{"compound": "SrSnO2", "space_group": "P4mm", "method": "DFT-LDA", "remark": "doubtful: it relaxed to a cell whose proportions differ from the given one's by over 8%", "lowest ω_opt(Γ) (< 0 if imaginary) [cm-1]": 139.8}
{"compound": "BP", "space_group": "P-6m2", "observed": "BP (cubic, F-43m): formation enthalpy -115.5 kJ/mol (298 K)", "method": "DFT-LDA", "formation enthalpy [eV atom⁻¹]": 0.01}
{"compound": "VCl", "space_group": "Fm-3m", "method": "r2SCAN meta-GGA", "remark": "not the ground state", "formation enthalpy [eV atom⁻¹]": -0.26}
{"compound": "Y2Ag5Al", "space_group": "R-3m", "method": "DFT (PBE)", "cell volume per atom [Å³/atom]": 20.4}
{"compound": "wurtzite MgO", "space_group": "P63mc", "observed": "MgO (Fm-3m): band gap 7.8 eV (direct)", "method": "B3LYP", "calculated smallest direct gap [eV]": 5.593}
{"compound": "PdFeCo", "space_group": "I4mm", "method": "DFT (PBE)", "cell volume per atom [Å³/atom]": 13.0}
{"compound": "AlB2N3", "space_group": "Amm2", "method": "DFT-LDA", "remark": "doubtful: it includes the strain energy of another functional's geometry", "formation enthalpy [eV atom⁻¹]": -1.23}
{"compound": "Ca2TiRuO6", "space_group": "I4/m", "method": "r2SCAN meta-GGA", "net spin moment [Bohr magnetons per atom]": 0.20}
{"compound": "tetragonal KNbO3", "system": "uniaxially strained by -1.5% along [110]", "observed": "unstrained KNbO3 (P4mm): volume 12.98 Å³/atom (diffraction)", "method": "r2SCAN+D3(BJ)-ATM", "cell volume per atom [Å³/atom]": 12.8}
{"compound": "CdNi2O4", "space_group": "Fd-3m", "system": "+0.75% equibiaxial strain in (110)", "method": "DFT (PBEsol)", "cell volume per atom [Å³/atom]": 10.8}
{"compound": "PdCu2AuSn2", "space_group": "I4mm", "method": "LAK", "remark": "doubtful: it includes the strain energy of another functional's geometry", "formation enthalpy [eV atom⁻¹]": -0.02}
{"compound": "SrCaC2O6", "space_group": "Pmc2_1", "system": "+0.75% equibiaxial strain in (001)", "method": "r2SCAN meta-GGA", "me* [m_e]": 1.04}